{"compound": "HfPtSe3Te", "space_group": "Pm", "method": "optB88-vdW", "bulk elastic modulus [GPa]": 35}
{"compound": "Pd2Pt2Cd8MgZn3", "space_group": "Fmm2", "method": "PET-OMAD-S (machine-learned potential)", "bulk elastic modulus [GPa]": 103}
{"compound": "Li2BaSrF6", "space_group": "P4/mmm", "method": "PBEsol", "bulk elastic modulus [GPa]": 81}
{"compound": "NaLiTaNbO6", "space_group": "R3", "method": "PBE", "bulk elastic modulus [GPa]": 101}
{"compound": "Ag2NiSn", "space_group": "P4/nmm", "method": "SevenNet-0 (machine-learned potential)", "remark": "doubtful: it relaxed to a cell whose proportions differ from the given one's by over 8%", "bulk elastic modulus [GPa]": 93}
{"compound": "ZnCdIn4Se8", "space_group": "C2", "method": "PET-MAD-S 1.6+D3(BJ) (machine-learned potential)", "bulk elastic modulus [GPa]": 34}
{"compound": "CsRbSn4Cl5Br5", "space_group": "P1", "method": "PET-OMat-S (machine-learned potential)", "bulk elastic modulus [GPa]": 6}
{"compound": "Ru3IrO8", "space_group": "P2/m", "method": "MACE-MPA-0 (machine-learned potential)", "bulk elastic modulus [GPa]": 238}
{"compound": "Ga6As5N", "space_group": "P31m", "method": "PET-MAD-S 1.6 (machine-learned potential)", "bulk elastic modulus [GPa]": 76}
{"compound": "MnCoPtNi", "space_group": "Pmm2", "method": "SevenNet-l3i5 (machine-learned potential)", "bulk elastic modulus [GPa]": 192}
{"compound": "CoIr", "space_group": "P4/mmm", "method": "PBEsol", "bulk elastic modulus [GPa]": 320}
{"compound": "In6P2As3Sb", "space_group": "Cm", "method": "PET-MAD-S 1.6 (machine-learned potential)", "bulk elastic modulus [GPa]": 57}
{"compound": "Fe3Co4Ni5", "space_group": "Pmm2", "method": "MACE-MPA-0 (machine-learned potential)", "bulk elastic modulus [GPa]": 186}
{"compound": "In2Ga3AlP6", "space_group": "Cm", "method": "GFN1-xTB (tight binding)", "bulk elastic modulus [GPa]": 71}
{"compound": "CuAlTi2O6", "space_group": "R3", "method": "MACE-MPA-0 (machine-learned potential)", "bulk elastic modulus [GPa]": 189}
{"compound": "HfSn3Si2Ge2O16", "space_group": "Pmm2", "method": "MACE-MPA-0 (machine-learned potential)", "bulk elastic modulus [GPa]": 209}
{"compound": "Ga4Al3P7", "space_group": "R3m", "method": "PET-OMAD-S (machine-learned potential)", "bulk elastic modulus [GPa]": 80}
{"compound": "MnFe5", "space_group": "P-3m1", "method": "MEAM (force field)", "bulk elastic modulus [GPa]": 162}
{"compound": "In5GaN3As3", "space_group": "P31m", "method": "LDA", "bulk elastic modulus [GPa]": 83}
{"compound": "TiTaGe2", "space_group": "Amm2", "method": "LDA", "bulk elastic modulus [GPa]": 165}
{"compound": "La2CoNi7Zn2", "space_group": "P-6m2", "method": "PET-OMat-S (machine-learned potential)", "bulk elastic modulus [GPa]": 122}
{"compound": "Ti2GaAl", "space_group": "Pmmm", "method": "PET-OMat-S (machine-learned potential)", "bulk elastic modulus [GPa]": 108}
{"compound": "CuAg4Al", "space_group": "Pm", "method": "EAM (force field)", "bulk elastic modulus [GPa]": 111}
{"compound": "Hf5ZrN6", "space_group": "P-62m", "method": "PBE", "bulk elastic modulus [GPa]": 257}
{"compound": "L12 AgPt3", "space_group": "Pm-3m", "method": "SevenNet-l3i5 (machine-learned potential)", "bulk elastic modulus [GPa]": 196}
{"compound": "MgZnGe2O6", "space_group": "R3", "method": "SevenNet-l3i5 (machine-learned potential)", "bulk elastic modulus [GPa]": 161}
{"compound": "rock-salt HfN", "space_group": "Fm-3m", "experimental value": "bulk modulus = 260 GPa", "method": "LDA", "bulk elastic modulus [GPa]": 303}
{"compound": "Al3As2PO12", "space_group": "C2", "method": "MACE-MPA-0 (machine-learned potential)", "bulk elastic modulus [GPa]": 27}
{"compound": "MgCdZnS3", "space_group": "Cmc2_1", "method": "SevenNet-l3i5 (machine-learned potential)", "bulk elastic modulus [GPa]": 57}
{"compound": "Ru2TaNbO8", "space_group": "Immm", "method": "MACE-MPA-0 (machine-learned potential)", "bulk elastic modulus [GPa]": 202}
{"compound": "YLuV2O8", "space_group": "I-4", "method": "PET-OMat-S (machine-learned potential)", "bulk elastic modulus [GPa]": 144}
{"compound": "V3MoCo4Si4", "space_group": "P-43m", "method": "PET-OMat-S (machine-learned potential)", "bulk elastic modulus [GPa]": 195}